Simulation summary

PET-OMat-S (machine-learned potential) gives V3O2F4 (Pmn21) a Voigt–Reuss–Hill shear modulus of 47.04 GPa, a Young's modulus E in the Hill approximation of 124.7 GPa, a VRH Poisson's ratio of 0.325, a longitudinal sound velocity vl (polycrystalline) of 6.761 km/s, a shear sound speed (polycrystalline) of 3.441 km/s and a θD from the mean sound velocity of 499.9 K.

GFN1-xTB (tight binding) gives SiSn (Pm3̄m) a Voigt–Reuss–Hill shear modulus of 25.63 GPa, a Young's modulus E in the Hill approximation of 72.94 GPa, an energy relative to the R3̄m phase of -79.32 meV atom⁻¹, a VRH Poisson's ratio of 0.423, a longitudinal sound velocity vl (polycrystalline) of 5.207 km/s and a shear sound speed (polycrystalline) of 1.901 km/s.

PET-OMAD-S (machine-learned potential) predicts that MgLi6Zn (P4/mmm) has a Voigt–Reuss–Hill shear modulus of 8.13 GPa, a Young's modulus E in the Hill approximation of 21.58 GPa, an elastic stiffness coefficient c11 of 40.96 GPa, an elastic stiffness coefficient c12 of 3.67 GPa, an elastic stiffness coefficient c13 of 18.93 GPa and an elastic stiffness coefficient c33 of 22.86 GPa.

rigid-ion Morse (force field) gives Sr3SnTi2O9 (P4/mmm) a Voigt–Reuss–Hill shear modulus of 96.05 GPa, a Young's modulus E in the Hill approximation of 240.9 GPa, an elastic stiffness coefficient c11 of 265.5 GPa, an elastic stiffness coefficient c12 of 109.1 GPa, an elastic stiffness coefficient c13 of 112.2 GPa and an elastic stiffness coefficient c33 of 272.1 GPa.

GFN1-xTB (tight binding) gives In₂Ga₃AlP₆ (P3m1) a Voigt–Reuss–Hill shear modulus of 33.79 GPa, a Young's modulus E in the Hill approximation of 87.47 GPa, an elastic stiffness coefficient c11 of 118.3 GPa, an elastic stiffness coefficient c12 of 47.25 GPa, an elastic stiffness coefficient c13 of 42.41 GPa and an elastic stiffness coefficient c33 of 137.4 GPa.

PET-OMAD-S (machine-learned potential) predicts that NaCl-type SnS has a Voigt–Reuss–Hill shear modulus of 25.06 GPa, a Young's modulus E in the Hill approximation of 66.22 GPa, an elastic stiffness coefficient c11 of 149.6 GPa, an elastic stiffness coefficient c12 of 17.88 GPa, an elastic stiffness coefficient c44 of 11.35 GPa and a VRH Poisson's ratio of 0.321. Measurements on SnS (Pnma) find a shear modulus of 23.1 GPa (at room temperature, from the speeds of sound, on a sintered polycrystal), a Young's modulus of 39.6 GPa (ultrasonic pulse echo) and a Poisson's ratio of 0.37 (ultrasonic pulse echo).

PET-OMAD-S (machine-learned potential) gives Ca₂Hf₂SiCl₅ (Immm) a Voigt–Reuss–Hill shear modulus of 18.83 GPa and a Young's modulus E in the Hill approximation of 49.35 GPa.

PET-OMat-S (machine-learned potential) predicts that zinc-blende CdTe (F-43m) has a Voigt–Reuss–Hill shear modulus of 12.67 GPa, a Young's modulus E in the Hill approximation of 33.85 GPa, an elastic stiffness coefficient c11 of 44.07 GPa, an elastic stiffness coefficient c12 of 29.29 GPa and an elastic stiffness coefficient c44 of 18.19 GPa. Measurements on CdTe (F-43m) find a shear modulus of 14.2 GPa, a Young's modulus of 37 GPa (zincblende), a C11 of 56.2 GPa (zinc blende, 77 K), a C12 of 36.5 GPa (single crystal, 293 K, ultrasonic) and a C44 of 20.61 GPa (zinc blende, 77 K).

PET-OMat-S+D3(BJ) (machine-learned potential) predicts that Zr3Ge3N8 (Imm2) has a Voigt–Reuss–Hill shear modulus of 74.39 GPa, a Young's modulus E in the Hill approximation of 195.8 GPa, a VRH Poisson's ratio of 0.316, a longitudinal sound velocity vl (polycrystalline) of 6.860 km/s, a shear sound speed (polycrystalline) of 3.559 km/s and a θD from the mean sound velocity of 515.3 K.

DFT-LDA predicts that BaTaO₃ (Pm3̄m) has a Voigt–Reuss–Hill shear modulus of 106.0 GPa, a Young's modulus E in the Hill approximation of 272.3 GPa, an elastic stiffness coefficient c11 of 422.4 GPa, an elastic stiffness coefficient c12 of 105.7 GPa, an elastic stiffness coefficient c44 of 80.53 GPa and a VRH Poisson's ratio of 0.285.

PET-MAD-S 1.6 (machine-learned potential) predicts that Cs₂CdPbI₆ (Fm3̄m) has a Voigt–Reuss–Hill shear modulus of 7.59 GPa, a Young's modulus E in the Hill approximation of 19.97 GPa, an elastic stiffness coefficient c11 of 32.71 GPa, an elastic stiffness coefficient c12 of 10.71 GPa, an elastic stiffness coefficient c44 of 5.90 GPa and a VRH Poisson's ratio of 0.316.

GFN1-xTB (tight binding) gives Si a Voigt–Reuss–Hill shear modulus of 47.09 GPa, a Young's modulus E in the Hill approximation of 119.0 GPa, an elastic stiffness coefficient c11 of 129.4 GPa, an elastic stiffness coefficient c12 of 61.32 GPa and an elastic stiffness coefficient c44 of 58.51 GPa. Measurements on it find a shear modulus of 64.1 GPa, a Young's modulus of 165 GPa, a C11 of 165.6 GPa (cubic, single crystal), a C12 of 64 GPa (cubic, single crystal, 298 K, adiabatic) and a C44 of 80 GPa (cubic, single crystal, 298 K, adiabatic).

GFN1-xTB (tight binding) gives zinc-blende SiGe a Voigt–Reuss–Hill shear modulus of 39.19 GPa, a Young's modulus E in the Hill approximation of 100.4 GPa, an elastic stiffness coefficient c11 of 114.5 GPa, an elastic stiffness coefficient c12 of 57.32 GPa, an elastic stiffness coefficient c44 of 48.41 GPa and a VRH Poisson's ratio of 0.281.

SevenNet-l3i5 (machine-learned potential) predicts that PtAgCu₂ (R3m) has a Voigt–Reuss–Hill shear modulus of 47.15 GPa, a Young's modulus E in the Hill approximation of 129.9 GPa, an elastic stiffness coefficient c11 of 292.0 GPa, an elastic stiffness coefficient c12 of 169.2 GPa, an elastic stiffness coefficient c13 of 110.0 GPa and an elastic stiffness coefficient c33 of 248.7 GPa.

GFN1-xTB (tight binding) predicts that In₃ScN₄ (Pm) (lattice fixed to that of In₃AlN₄) has a Voigt–Reuss–Hill shear modulus of 27.50 GPa, a Young's modulus E in the Hill approximation of 61.49 GPa, a VRH Poisson's ratio of 0.118, a longitudinal sound velocity vl (polycrystalline) of 3.320 km/s, a shear sound speed (polycrystalline) of 2.185 km/s and a θD from the mean sound velocity of 282.4 K.

PET-OMat-S (machine-learned potential) predicts that Al (Fm-3m) has a Voigt–Reuss–Hill shear modulus of 26.90 GPa, a Young's modulus E in the Hill approximation of 72.19 GPa, an elastic stiffness coefficient c11 of 104.8 GPa, an elastic stiffness coefficient c12 of 61.78 GPa and an elastic stiffness coefficient c44 of 31.21 GPa. When it is measured, the shear modulus is 25 GPa (approximate), the Young's modulus is 72 GPa (fcc, 293 K), the C11 is 106.8 GPa (single crystal, 298 K, adiabatic), the C12 is 60.9 GPa (fcc, single crystal) and the C44 is 28.2 GPa (fcc, 298 K).

PET-MAD-S 1.6 (machine-learned potential) gives Cd₂Zn₃SeTe₄ (Imm2) a Voigt–Reuss–Hill shear modulus of 19.80 GPa and a Young's modulus E in the Hill approximation of 51.77 GPa.

SevenNet-l3i5 (machine-learned potential) predicts that MnMo2CoGe2 (P3m1) has a Voigt–Reuss–Hill shear modulus of 36.16 GPa, a Young's modulus E in the Hill approximation of 101.5 GPa, an elastic stiffness coefficient c11 of 246.2 GPa, an elastic stiffness coefficient c12 of 155.9 GPa, an elastic stiffness coefficient c13 of 125.4 GPa and an elastic stiffness coefficient c33 of 282.6 GPa.

MACE-MPA-0 (machine-learned potential) predicts that In3PAs2 (Imm2) has a Voigt–Reuss–Hill shear modulus of 23.68 GPa, a Young's modulus E in the Hill approximation of 62.66 GPa, a VRH Poisson's ratio of 0.323, a Vickers hardness (empirical model) of 3.576 GPa, a longitudinal sound velocity vl (polycrystalline) of 4.215 km/s and a shear sound speed (polycrystalline) of 2.156 km/s.

SevenNet-l3i5 (machine-learned potential) predicts that Sr3Nb2HfO9 (P-3m1) has a Voigt–Reuss–Hill shear modulus of 68.64 GPa, a Young's modulus E in the Hill approximation of 181.2 GPa, an elastic stiffness coefficient c11 of 254.5 GPa, an elastic stiffness coefficient c12 of 114.4 GPa, an elastic stiffness coefficient c13 of 135.1 GPa and an elastic stiffness coefficient c33 of 234.2 GPa.

EAM (force field) predicts that Fe2CoPt3Ni2 (Cmmm) has a Voigt–Reuss–Hill shear modulus of 49.59 GPa, a Young's modulus E in the Hill approximation of 137.2 GPa, a VRH Poisson's ratio of 0.383, a longitudinal sound velocity vl (polycrystalline) of 4.202 km/s, a shear sound speed (polycrystalline) of 1.828 km/s and a θD from the mean sound velocity of 266.9 K.

MACE-MPA-0 (machine-learned potential) gives YScBi₂O₆ (R3) a Voigt–Reuss–Hill shear modulus of 44.23 GPa, a Young's modulus E in the Hill approximation of 118.9 GPa, an elastic stiffness coefficient c11 of 212.1 GPa, an elastic stiffness coefficient c12 of 127.4 GPa, an elastic stiffness coefficient c13 of 92.78 GPa and an elastic stiffness coefficient c33 of 140.2 GPa.

MACE-MPA-0+D3(BJ) (machine-learned potential) gives GeZr3O8 (C222) a Voigt–Reuss–Hill shear modulus of 39.55 GPa and a Young's modulus E in the Hill approximation of 109.7 GPa.

PET-OMAD-S (machine-learned potential) gives CdSiN₂ (P3m1) a Voigt–Reuss–Hill shear modulus of 67.01 GPa, a Young's modulus E in the Hill approximation of 175.8 GPa, an elastic stiffness coefficient c11 of 232.0 GPa, an elastic stiffness coefficient c12 of 101.9 GPa, an elastic stiffness coefficient c13 of 91.86 GPa and an elastic stiffness coefficient c33 of 393.0 GPa.